Calculated properties

r2SCAN run on Mg2HfGeO6 (R3, #146) (remark: doubtful) finished: hole mass (harmonic mean over directions) = 1.685 m_e
PBEsol run on Fe4Co4PtNi (Amm2, #38), -1.5% uniaxial strain parallel to [001] finished: volume = 11 Å³ per atom
HSE06 run on Li2RuO3 (Immm) finished: theoretical band gap = 0.0 eV [expt.: Li2RuO3 (monoclinic dimerized honeycomb (valence bond crystal), P21/m): band gap 0.11 eV (single crystal, 300 K, infrared reflectance with Tauc-Lorentz fit)]
optB88-vdW run on Ag5Li3 (P4/mmm, #123), (110) in-plane biaxial strain of -1% finished: density of states within about 0.2 eV of the Fermi level = 0.351 states/eV per atom
PBEsol run on Sr6IrO (P-31m, #162) finished: volume = 38 Å³ per atom
r2SCAN run on Ti3VB4 (Cm, #8), -0.75% uniaxial strain parallel to [100] finished: volume = 10 Å³ per atom
PBEsol run on BaPtZn3 (Pm-3m, #221) (remark: without LO-TO splitting) finished: top optical phonon = 270 cm⁻¹
r2SCAN run on Ti2Zr2O (P4/mmm, #123), (110) in-plane biaxial strain of -1.6% finished: density of states within about 0.2 eV of the Fermi level = 1.047 states/eV per atom, energy relative to the unstrained cell = 7.220 meV/atom, mean in-plane stress, positive in tension = -4.104 GPa